When AlInN2 (space group P3m1) ([0001] axis strained uniaxially by +1.5%) is calculated with PBEsol, the lowest optical-branch frequency at the BZ center (negative for an imaginary mode) is 141.8 1/cm, the lattice thermal conductivity (κxx + κyy + κzz)/3 at room temperature is 86.55 W m-1 K-1, the κL perpendicular to c at room temperature is 94.08 W m-1 K-1, the lattice contribution to the c-axis thermal conductivity at room temperature is 71.47 W m-1 K-1 and the mean κ_lat of the monoisotopic crystal at room temperature is 87.38 W m-1 K-1.
When AlZnCsF6 (space group P312) is calculated with PBEsol, the mean atomic volume is 16.8 A^3/atom.
We ran r2SCAN on Zn4MgSe4Te (space group Imm2) and found that its formation enthalpy is -0.88 eV per atom.
When α-silver gallate is calculated with PBEsol, the cell length a is 2.988 Å, the c lattice constant is 18.52 Å, the mass density is 7.293 g/cm^3, the mean NN distance is 2.018 Å and the average bond length from Ag to its 2 closest atoms is 2.078 Å. When it is measured, a = 2.991, c = 18.555 Å (3-layer polytype, powder XRD).
We ran HISS on PbCdLi2Br6 (space group R3) and found that its theoretical bandgap energy is 4.35 eV.
When Sn3O4 (space group P21/c) (+1% uniaxial strain along [001]) is calculated with HSE12s, the theoretical direct gap Eg,dir is 2.696 eV.
When Mo2B (dimolybdenum boride) (space group P-31m) is calculated with PBEsol, the formation enthalpy is -0.14 eV per atom. In the lab, Mo2B (I4/mcm) shows a formation enthalpy of -25.5 kcal/mol, or -0.369 eV/atom (298 K).
When Al2GaInN4 (space group R-3m) ((0001) in-plane biaxial strain of -1%) is calculated with r2SCAN, the mean atomic volume is 9.5 A^3/atom.